DFT results

formula; symmetry; case; functional; volume [Å³/atom]; experimental value
wurtzite CdS; P63mc; +1.6% biaxial strain in the (0001) plane; Stillinger-Weber (force field); 25.4; unstrained CdS (P63mc): volume = 25.12 Å³/atom (diffraction)